{"compound": "ScHf2N", "space_group": "P2/m", "method": "DFT-r2SCAN", "mean atomic volume [Å3/atom]": 17}
{"compound": "Co3Pd2O7", "space_group": "P3", "method": "DFT-r2SCAN", "mean atomic volume [Å3/atom]": 10}
{"compound": "CoSnSi2", "space_group": "P-3m1", "method": "DFT-r2SCAN", "mean atomic volume [Å3/atom]": 16}
{"compound": "Na4Sn2OsVO12", "space_group": "P-1", "method": "DFT-r2SCAN", "mean atomic volume [Å3/atom]": 11}
{"compound": "Ca2LaGaS5", "space_group": "Cmc2_1", "method": "DFT-r2SCAN", "mean atomic volume [Å3/atom]": 23}
{"compound": "Co3AsP", "space_group": "P21/m", "method": "r2SCAN+rVV10", "mean atomic volume [Å3/atom]": 12}
{"compound": "In2SiSe5", "space_group": "Cmc2_1", "method": "r2SCAN+rVV10", "mean atomic volume [Å3/atom]": 28}
{"compound": "Ag2CuSbO4", "space_group": "P2/c", "method": "r2SCAN+rVV10", "mean atomic volume [Å3/atom]": 15}
{"compound": "Zr3N", "space_group": "P-31m", "method": "DFT-r2SCAN", "mean atomic volume [Å3/atom]": 18}
{"compound": "CaNiSi2O6", "space_group": "C2/c", "method": "r2SCAN+U", "mean atomic volume [Å3/atom]": 11, "observed": "volume = 10.88 Å³/atom (diffraction)"}
{"compound": "LaPrAl2O6", "space_group": "I-42m", "method": "DFT-r2SCAN", "mean atomic volume [Å3/atom]": 11}
{"compound": "LaCoO3 (lanthanum cobalt oxide)", "space_group": "Pnma", "method": "r2SCAN+U", "mean atomic volume [Å3/atom]": 12, "observed": "LaCoO3 (Pm-3m): volume = 11.15 Å³/atom (diffraction)"}
{"compound": "Ti3BC", "space_group": "P21/m", "system": "no spin", "method": "DFT-r2SCAN", "mean atomic volume [Å3/atom]": 12}
{"compound": "Ga2NbO5", "space_group": "P-1", "method": "DFT-r2SCAN", "mean atomic volume [Å3/atom]": 12}
{"compound": "Fe2GaIrO6", "space_group": "R3", "method": "r2SCAN+U", "mean atomic volume [Å3/atom]": 10}
{"compound": "TiW2O6", "space_group": "P42/mnm", "method": "r2SCAN+U+rVV10", "mean atomic volume [Å3/atom]": 11}